Computed values

[PBE] Fe4Sb2Zr3 (P-62m) (remark: doubtful: the average over energy may be far from the value at the Fermi level itself, and can even change the other way): electronic density of states near the Fermi level (within about 0.2 eV) = 0.812 states/eV per atom
[PBE] KAuO2 (Cmcm), +2% uniaxial strain along [001]: distance from potassium to the furthest atom in its first coordination sphere = 2.930 Å, strain averaged over the two transverse directions = -0.550 %
[PET-MAD-S 1.6 (machine-learned potential)] Ge3Si (R-3m), ε_biax = +1.5% in the (0001) plane, all other strains zero: lowest zone-center optical phonon frequency (negative if imaginary) = 53.69 1/cm
[r2SCAN] CdSe2Sn, nanosheet, uniaxial strain εxx = +1.5%, x ∥ shortest lattice vector (remark: doubtful): electron affinity (EA) = 4.09 eV
[PBE] B6CoFe5 (Amm2): distance from iron to the furthest atom in its first coordination sphere = 2.168 Å
[LAK] MgZn2-type Os2Zr, biaxially strained by +2.4% in the (0001) plane: electronic density of states near the Fermi level (within about 0.4 eV) = 0.881 states/eV per atom
[HSE06] baddeleyite-type HfO2: theoretical min. direct gap = 5.766 eV [experiment: smallest direct gap = 5.61 eV (monoclinic, powder, 300 K, diffuse reflectance)]
[PBE] Fe2PBi (P-6m2), at 5 GPa (remark: doubtful): total magnetic moment per atom = 0.47 μ_B/atom
[PBEsol] Mg10GeBi (C2), at 4.5 GPa: electronic density of states near the Fermi level (within about 0.4 eV) = 0.413 states/eV per atom
[PBE+D3] IMg2P (R3m), constrained to the Mg2PBr lattice: shear modulus (VRH average) = 13.37 GPa, VRH Young's modulus = 36.38 GPa, elastic stiffness constant C11 = 77.99 GPa, elastic stiffness constant C12 = 45.70 GPa, elastic stiffness constant C13 = 22.63 GPa
[WC] CoRhAl (P3m1): electronic density of states near the Fermi level (within about 0.2 eV) = 0.874 states/eV per atom, mean Fermi velocity ⟨vF⟩ = 2.956 10⁵ m/s, spin polarisation in the vicinity of the Fermi level = -35.60 %, maximum local spin moment = 0.973 μB
[SevenNet-l3i5 (machine-learned potential)] B4Cr3Ga (Pmmm), biaxially strained by +1.2% in the (001) plane: energy relative to the unstrained structure = 2.677 meV per atom, direction-averaged in-plane stress σip (positive for tension) = 3.971 GPa
[r²SCAN+D3(BJ)] CGa2S (R3m), under uniaxial strain of -1% in the [0001] direction: theoretical band gap = 1.21 eV
[PBE] HfN2Ti (P-6m2), biaxially strained by -2% in the (10-10) plane: electronic density of states near the Fermi level (within about 0.2 eV) = 0.615 states/eV per atom, spin polarisation in the vicinity of the Fermi level = 13.51 %, maximum local spin moment = 0.406 μB
[rVV10] PbGeO2 (P4/nmm): crystallographic density Dx = 7.231 g/cm3, avg. NN distance rNN = 2.239 Å, cell parameter a = 3.868 Å, lattice parameter c = 9.573 Å, average distance from the Pb site to its 4 nearest neighbors = 2.317 Å
[PBEsol] Cu2Pt3 (P-3m1): theoretical band gap = 0.00 eV
[HSE06@PBE] MoS5SeW2, nanosheet, +1% uniaxial strain along the shortest lattice vector, other dimensions fixed: theoretical min. direct gap = 2.218 eV
[HSE06] GaLi2O4Rh (P-3m1): theoretical min. direct gap = 2.557 eV
[LDA] AlAs3BGa (P3m1), ε_biax = +1.6% in the (0001) plane, all other strains zero: energy relative to the unstrained structure = 5.963 meV per atom, direction-averaged in-plane stress σip (positive for tension) = 3.022 GPa
[PBE] AgNiPdZn (Cm), constrained to the PdNiAuAg lattice: avg. NN distance rNN = 2.712 Å, average distance from the Zn site to its 12 nearest neighbors = 2.811 Å
[HSE06@PBE] BaO6PbSn2 (I-42m), biaxially strained by +3% in the (001) plane: theoretical min. direct gap = 2.115 eV
[r2SCAN] MoRuN2 (P63/mmc): electronic density of states near the Fermi level (within about 0.2 eV) = 0.775 states/eV per atom
[rVV10] S2Se5TeTi3W (P3m1): cell parameter a = 3.465 Å, lattice parameter c = 25.83 Å, crystallographic density Dx = 5.651 g/cm3, avg. NN distance rNN = 2.563 Å, shortest center-to-vertex distance in the Ti coordination polyhedron = 2.406 Å, distance from titanium to the furthest atom in its first coordination sphere = 2.589 Å
[r²SCAN+SOC] Si3Y (Pm-3m), under an applied pressure of 10 GPa (remark: doubtful): electronic density of states near the Fermi level (within about 0.2 eV) = 0.419 states/eV per atom
[r²SCAN+rVV10] Fe3NiB4 (Cm) (remark: doubtful: it includes the strain energy of another functional's geometry): ΔEf = -0.23 eV atom⁻¹
[SCAN] AgF (Pm-3m) (remark: doubtful): electronic density of states near the Fermi level (within about 0.2 eV) = 0.057 states/eV per atom
[rSCAN] Si2TiZr (Pmn21): theoretical band gap = 0.00 eV
[r2SCAN] Th2PO2I (P4mm): lowest zone-center optical phonon frequency (negative if imaginary) = 58.57 1/cm
[PET-OMat-S (machine-learned potential)] stannite CdCu2Se4Sn (I-42m): ΔEf = -0.37 eV atom⁻¹
[PBEsol] tetragonal Si2W (I4/mmm) (remark: without LO-TO splitting): maximum zone-center phonon frequency (no LO-TO splitting) = 445 1/cm [experiment: Si2W (I4/mmm): highest zone-centre phonon = 450 cm⁻¹ (film, Raman scattering)]
[PET-MAD-S 1.6+D3(BJ) (machine-learned potential)] BiHgIZn (P3m1): ΔEf = -0.16 eV atom⁻¹
[PBE] Ge4TiV (F222), under uniaxial strain of -0.8% in the [100] direction: distance from titanium to the furthest atom in its first coordination sphere = 2.856 Å, strain averaged over the two transverse directions = 0.147 %